How well do first-principles methods describe Cs2KVF6 (Fm-3m)?

Lattice constant a: calculated: r²SCAN 9.036 Å | expt.: 9.047 Å (elpasolite, powder diffraction)
Volume: calculated: PBE 19.47 Å³/atom; MACE-MPA-0 (machine-learned potential) 20.31 Å³/atom; PBEsol 18.16 Å³/atom; r²SCAN+rVV10 18.01 Å³/atom; r²SCAN+U 18.5 Å³/atom; r²SCAN 18.44 Å³/atom | expt.: 18.51 Å³/atom (diffraction)
Density: calculated: PBE 4.01 g/cm³; r²SCAN+U 4.22 g/cm³; r²SCAN+rVV10 4.33 g/cm³; r²SCAN 4.23 g/cm³ | expt.: 4.2 g/cm³ (elpasolite, powder)